First-principles data

| Compound | Symmetry | Theory | Remark | Calculated energy gap [eV] | experiment |
|---|---|---|---|---|---|
| C12H12Cl4N2Pt | P-1 | hybrid DFT (HSE06) | - | 2.07 | - |
| monoclinic PbSnCl₄ | P2₁/c, no. 14 | hybrid DFT (HSE06) | - | 3.38 | - |
| monoclinic Ag₃ReI₂Br₆ | C2/m, no. 12 | hybrid DFT (HSE06) | - | 0.00 | - |
| tetragonal Ga₂GeSe | I-42d, no. 122 | GW (G₀W₀@r2SCAN) | - | 1.24 | - |
| monoclinic CaY₂PuN₄ | P2/m, no. 10 | hybrid DFT (HSE06) | - | 0.57 | - |
| Sr7HfN6 | Pbcn | hybrid DFT (HSE06) | - | 2.04 | - |
| monoclinic RbLu(CO₃)₂ | C2/c, no. 15 | DFT (r2SCAN) | - | 5.20 | - |
| monoclinic PbCeAg₂Cl₈ | P2/m, no. 10 | r2SCAN+rVV10 | - | 0.31 | - |
| tetragonal Pt₆GaSb | P4/mmm, no. 123 | hybrid DFT (HSE06) | - | 0.00 | - |
| cubic BFN (Ba₂FeNbO₆) | Fm-3m, no. 225 | GW (G₀W₀@r2SCAN) | - | 3.23 | - |
| rhombohedral Fe₃AlC | R-3m, no. 166 | DFT (r2SCAN) | - | 0.00 | - |
| tetragonal Mg₄Pd₃Ga | P4/mmm, no. 123 | DFT (r2SCAN) | - | 0.00 | - |
| tetragonal NaTl₂PS₄ | I-42m, no. 121 | hybrid DFT (HSE06) | - | 1.96 | - |
| monoclinic Bi₅TiNbWO₁₅ | C2, no. 5 | hybrid DFT (HSE06) | - | 3.11 | - |
| FeNi2Pd8 | C2/m | DFT (r2SCAN) | - | 0.00 | - |
| MnF2 | P42/nmc | hybrid DFT (HSE06) | - | 5.24 | MnF2 (rutile, P42/mnm): band gap 9.0 eV |
| CsNiPaTe3 | P21/m | hybrid DFT (HSE06) | - | 0.79 | - |
| tetragonal Rb₄CuZn₃F₁₂ | I4/mmm, no. 139 | r2SCAN+U | - | 2.26 | - |
| orthorhombic FrMgAuS₂ | Cmme, no. 67 | hybrid DFT (HSE06) | - | 2.92 | - |
| monoclinic YNiF₅ | C2/c, no. 15 | r2SCAN+U | - | 5.27 | - |
| monoclinic Cs₂KTl₃Cl₆ | C2/m, no. 12 | hybrid DFT (HSE06) | - | 4.49 | - |
| trigonal CaBe₂As₂ | P-3m1, no. 164 | GW (G₀W₀@r2SCAN) | - | 1.72 | - |
| RhIrCuSn | F-43m | DFT (r2SCAN) | - | 0.00 | - |
| Mg6AuZn5 | P2/m | DFT (r2SCAN) | - | 0.00 | - |
| monoclinic Pb₂CdO₂Cl₂ | C2/m, no. 12 | hybrid DFT (HSE06) | - | 3.35 | - |
| triclinic bismuth tantalate (BiTaO₄) | P-1, no. 2 | hybrid DFT (HSE06) | - | 4.21 | band gap 2.77 eV (powder, UV-visible diffuse reflectance) |
| monoclinic Rb₂Ho₂HfS₆ | C2/m, no. 12 | hybrid DFT (HSE06) | 4f levels left out | 2.94 | - |
| monoclinic CsNaRuCl₆ | C2, no. 5 | hybrid DFT (HSE06) | - | 1.89 | - |
| orthorhombic TlBaO₂Br | Cmcm, no. 63 | hybrid DFT (HSE06) | - | 3.67 | - |
| trigonal CuCrRuO₆ | P-31c, no. 163 | hybrid DFT (HSE06) | - | 0.42 | - |
| Nb2ZnIn | P4/mmm | DFT (r2SCAN) | - | 0.00 | - |
| BiCr2WO8 | Cmmm | hybrid DFT (HSE06) | - | 0.00 | - |